Computed values

formula & symmetry & system & expt. & theory & remark & total magnetic moment per atom [Bohr magnetons per atom] \\
\hline
monoclinic Cu2NiPbO4 & P2/m, No. 10 & lattice parameters set to Cu2NiSnO4 values & - & PBEsol+U & - & 0.25 \\
SrCo3Ga2 & P6/mmm & on the lattice of SrIr3Ga2 & - & SCAN+rVV10 & - & 0.68 \\
L21 MnFe2Si & - & +3.6% shear, axes [110] and [001] & unstrained MnFe2Si (Fm-3m): saturation moment per atom = 0.65 μB (magnetization) & LDA & - & 0.75 \\
orthorhombic Ta2MoVS8 & Pmm2, No. 25 & - & - & r2SCAN+D3(BJ) & - & 0.16 \\
trigonal V3S2Se4 & P-3m1, No. 164 & - & - & PBEsol+SOC & - & 0.24 \\
VCo & Pm-3m & - & - & rev-vdW-DF2+SOC & - & 0.93 \\
hexagonal TiCoGe & P-62m, No. 189 & - & - & PBEsol & - & 0.05 \\
Gd2Si2O7 & C2/m & at 5 GPa & - & PBEsol+SOC & - & 1.26 \\
rhombohedral La2TiTe & R-3m, No. 166 & - & - & r²SCAN & not the ground state & 0.52 \\
cubic ErAuCu4 & F-43m, No. 216 & +1.2% (001) biaxial strain & - & PBEsol & - & 0.42 \\
rhombohedral CsNa2CeCl6 & R3, No. 146 & - & - & optB88-vdW+U & - & 0.10 \\
Cs2KMoBrF5 & I4mm & -3% biaxial strain in the (001) plane & - & r2SCAN+D3(BJ)-ATM & - & 0.30 \\
cubic TaFeCoSi & F-43m, No. 216 & - & - & TM & - & 0.50 \\
Fe2Co & P-3m1 & +3% biaxial strain in the (0001) plane, other dimensions held & - & PBEsol & - & 2.31 \\
CoRuAg & I4mm & - & - & PBEsol+SOC & - & 0.31 \\
rhombohedral ordered NiZr0.5Ti0.5O3 & R3, No. 146 & - & - & PBEsol & - & 0.40 \\